{"compound": "BaKNiF6", "space_group": "P312, No. 149", "method": "PBEsol", "heat of formation [eV atom⁻¹]": -2.61}
{"compound": "Hf4FeCu3", "space_group": "Pmmm", "method": "PET-OMat-S (machine-learned potential)", "V/N [Å³/atom]": 16.5}
{"compound": "Fe4Co2PdNi3", "space_group": "Amm2, No. 38", "method": "r²SCAN", "heat of formation [eV atom⁻¹]": -0.06}
{"compound": "Y5Ti3N8", "space_group": "R-3m, No. 166", "system": "+0.8% uniaxial strain parallel to [1-100]", "method": "r²SCAN", "lattice parameter a [Å]": 6.577, "c lattice constant [Å]": 16.10, "theoretical density [g cm⁻³]": 5.810, "average nearest-neighbour interatomic distance [Å]": 2.266, "shortest bond length from Y to its first coordination sphere [Å]": 2.321, "maximum first-shell bond length around yttrium [Å]": 2.434}
{"compound": "CoPt7", "space_group": "Fm-3m, No. 225", "method": "LDA", "heat of formation [eV atom⁻¹]": -0.01}
{"compound": "C4H5N3O5", "space_group": "P-1", "measured": "a = 6.302, b = 6.923, c = 8.233 Å (single crystal, 170 K, single-crystal X-ray diffraction, on the paper's own axes)", "method": "rVV10", "lattice parameter a [Å]": 6.236, "unit-cell parameter b [Å]": 6.867, "theoretical density [g cm⁻³]": 1.804, "average nearest-neighbour interatomic distance [Å]": 1.150}
{"compound": "PbCdSTe", "space_group": "R3m", "system": "-3% biaxial strain in the (0001) plane", "method": "MACE-MPA-0 (machine-learned potential)", "V/N [Å³/atom]": 27.2}
{"compound": "Zr2Ta2NbRu", "space_group": "C2/m, No. 12", "method": "r²SCAN", "density of electronic states g(E) within roughly 0.2 eV on either side of the Fermi level [states/eV per atom]": 0.769}
{"compound": "TiMnCrO6", "space_group": "P312, No. 149", "system": "shear strain of +1.2% between the [0001] and [1-100] directions", "method": "PBEsol", "remark": "not the ground state", "density of electronic states g(E) within roughly 0.2 eV on either side of the Fermi level [states/eV per atom]": 0.431, "spin polarisation of the electronic states near the Fermi level [%]": 99.89, "largest local magnetic moment (spin contribution) [μ_B]": 2.633, "strain energy [meV per atom]": 0.631, "tangential stress [GPa]": 1.791}
{"compound": "Ta2O5", "space_group": "C2/m", "system": "at 3 GPa", "measured": "Ta2O5 (Amm2) at ambient pressure: band gap 4.0 eV (powder, diffuse reflectance)", "method": "TPSSh", "calculated minimum vertical band gap [eV]": 3.049, "median ħω of optical transitions [eV]": 8.011}
{"compound": "Na2VS2F", "space_group": "C2/m, No. 12", "method": "optPBE-vdW", "density of electronic states g(E) within roughly 0.4 eV on either side of the Fermi level [states/eV per atom]": 0.433, "largest local magnetic moment (spin contribution) [μ_B]": 1.519}
{"compound": "BaHgCu2P2", "space_group": "P-3m1", "method": "HSE06", "remark": "doubtful: it includes the strain energy of another functional's geometry", "heat of formation [eV atom⁻¹]": -0.33}
{"compound": "Au3Ni4", "space_group": "C2/m, No. 12", "system": "in the unit cell of Rh3Ni4", "method": "r²SCAN", "average nearest-neighbour interatomic distance [Å]": 2.478, "mean bond length between the Au site and its 12 nearest neighbours [Å]": 2.579}
{"compound": "GaAlAs2", "space_group": "C2/m, No. 12", "method": "PET-OMAD-S+D3(BJ) (machine-learned potential)", "V/N [Å³/atom]": 22.6}
{"compound": "BaNdMn2O5", "space_group": "P4/mmm, No. 123", "method": "HSE06", "density of electronic states g(E) within roughly 0.2 eV on either side of the Fermi level [states/eV per atom]": 0.067, "spin polarisation of the electronic states near the Fermi level [%]": 89.63, "largest local magnetic moment (spin contribution) [μ_B]": 4.092}
{"compound": "VB4", "space_group": "Immm", "method": "r²SCAN", "heat of formation [eV atom⁻¹]": -0.32}